DFT results

Formula	Space group	System	experiment	Theory	Remark	Result
Al4N3P	P3m1	-	-	MACE-MPA-0 (machine-learned potential)	-	enthalpy of formation -1.08 eV atom⁻¹
Sr6Te4SSe	C2/m, No. 12	-	-	DFT-PBEsol	-	polycrystalline longitudinal sound velocity 3.879 km/s; polycrystalline shear wave velocity 2.265 km/s; Θ_D (elastic) 232.3 K
MgYAlPb2	P3m1, No. 156	-	-	DFT-HSE06	-	enthalpy of formation -0.26 eV atom⁻¹
CdIn2Se2Te2	C2	-	-	DFT (LDA)	-	volume per atom 30.1 Å³/atom
SnPbGe4	Imm2, No. 44	strained +2.25% in shear between [010] and [100]	-	DFT (LDA)	-	electronic DOS in a window of about ±0.2 eV centered on the Fermi energy 0.157 states/eV per atom; energy relative to the unstrained structure 0.820 meV atom⁻¹; τ_shear 0.431 GPa
Mg2Y6Ga3Si	I4mm, No. 107	under biaxial strain of -2.4% in the (001) plane, other dimensions fixed	-	DFT-r2SCAN	without LO-TO splitting	top zone-centre optical mode 255 cm⁻¹
Sc3VO4Cl4	Fmm2, No. 42	-	-	rev-vdW-DF2+U	-	max. atomic spin moment m_s 1.900 μB
MnNi2CuN	P4/mmm, No. 123	-	-	DFT-HSE06	not the ground state	bulk elastic modulus 153 GPa
CaHgO2	R-3m	-	-	DFT-HSE06	-	calculated smallest direct gap 4.265 eV
Sr2CrWO6 double perovskite	I4/m, No. 87	-	-	DFT-PBEsol	-	net magnetic moment μ 0.20 μB/atom
ordered Si0.5Ge0.5O2	Pnc2, No. 30	-	-	DD-PBE0	-	calculated E_g 6.46 eV
MoRh2Al3	P4/mmm, No. 123	-	-	PET-OMAD-S (machine-learned potential)	-	elastic tensor component C44 118.7 GPa; Poisson's ratio ν_H in the Hill approximation 0.304
rutile GeO2	P42/mnm, No. 136	under uniaxial strain of -1% in the [110] direction	unstrained GeO2 (P42/mnm): volume 9.21 Å³/atom (diffraction)	PET-OMat-S (machine-learned potential)	-	volume per atom 9.7 Å³/atom
V2TaCrNb2C6	C2, No. 5	-	-	PBEsol+DMFT	not the ground state	calculated E_g 0.00 eV
BaCu2P4	I4/mmm, No. 139	-	-	DFT-HSE06	-	lowest zone-center optical phonon frequency (negative if imaginary) 69.27 cm⁻¹
RbVCl3	P63/mmc, No. 194	-	-	mBEEF	not the ground state	net magnetic moment μ 0.60 μB/atom
Ba3SnS4	Pmm2, No. 25	pressure: 6 GPa	-	DFT-HSE06	-	calculated smallest direct gap 1.722 eV
alpha-AgAlO2	-	under biaxial strain of +2.4% in the (10-10) plane, other dimensions fixed	-	DFT-PBEsol	-	total (electronic + ionic) dielectric constant 11.1
Li4AgCl5	R3m, No. 160	under uniaxial strain of +1% in the [1-100] direction	-	DFT-PBEsol	-	calculated smallest direct gap 2.651 eV
YAsO3	R3m, No. 160	at the lattice parameters of InAsO3	-	RS-DDH	-	calculated E_g 6.66 eV
Ge3Se4O2	P1, No. 1	-2.4% equibiaxial strain in (010)	-	DFT (LDA)	-	calculated E_g 1.05 eV
W2NbSi6	Fmmm	-	-	PET-OMAD-S (machine-learned potential)	without LO-TO splitting	top zone-centre optical mode 397 cm⁻¹
HfSnS3Se	Cm, No. 8	-	-	HSE06+D3(BJ)	-	enthalpy of formation -1.20 eV atom⁻¹
ReVS3Se	P3m1, No. 156	-	-	rVV10	-	bulk elastic modulus 51 GPa